{"compound": "ordered Hf0.25Zr0.75O2", "space_group": "#121", "method": "HSE06", "calculated smallest direct gap [eV]": 5.841}
{"compound": "cubic CaF2", "system": "under biaxial strain of +2.4% in the (001) plane", "method": "PBEsol", "remark": "without LO-TO splitting", "highest zone-center phonon frequency [cm-1]": 325, "measured": "unstrained CaF2 (fluorite, Fm-3m): highest zone-centre phonon = 320 cm⁻¹ (Raman spectroscopy)"}